Computed values

Pt3Cu in Pmmm
functional: PBEsol
ΔE_f: -0.05 eV per atom

ordered AlP0.4As0.6 in Imm2, constrained to the Ga5P2As3 lattice
functional: r²SCAN
mean NN distance: 2.393 Å
average distance from the Al site to its 4 nearest neighbors: 2.417 Å

rutile TiO2 in P42/mnm
functional: PBE
remark: without LO-TO splitting
top zone-centre optical mode: 770 cm⁻¹
experiment: highest zone-centre phonon 826 cm⁻¹ (rutile, single crystal, B2g mode)

TiSiC2 in P3m1
functional: PBEsol
mean atomic volume: 11.6 Å³/atom

Fe2CoPd in P4/mmm, biaxially strained by -1.2% in the (001) plane
functional: PBE
mean atomic volume: 12.6 Å³/atom

ScInN2 in C2/m, +3% biaxial strain in the (001) plane, other dimensions held
functional: PBEsol
reciprocal of the direction-averaged inverse hole effective mass: 0.594 m₀
mean biaxial stress (tension positive): 11.52 GPa

Lu2ScAlO6 in P4/mmm
functional: MACE-MPA-0 (machine-learned potential)
mean atomic volume: 11.2 Å³/atom

ScTiIr4 in F-43m
functional: PBEsol
mean atomic volume: 16.0 Å³/atom

Sc2GaN3 in Immm, +2.4% uniaxial strain along [100]
functional: PBEsol
lowest zone-centre optic mode frequency (negative when imaginary): 113.7 cm⁻¹

Li2CdSnSe4 in I-42m
functional: PBEsol
calculated lowest direct band-gap energy E_dir: 1.170 eV
experiment: Li2CdSnSe4 (Pna21): band gap 2.2 eV (powder, diffuse reflectance)

ordered Ga0.75Al0.25As in P3m1, uniaxially strained by +3.6% along [0001], zero transverse strain
functional: PBEsol
strain energy: 13.13 meV per atom
axial stress under uniaxial loading (tensile positive): 4.952 GPa

NbRuSb in F-43m, constrained to the NbCoSb lattice
functional: r²SCAN
lowest zone-centre optic mode frequency (negative when imaginary): 231.0 cm⁻¹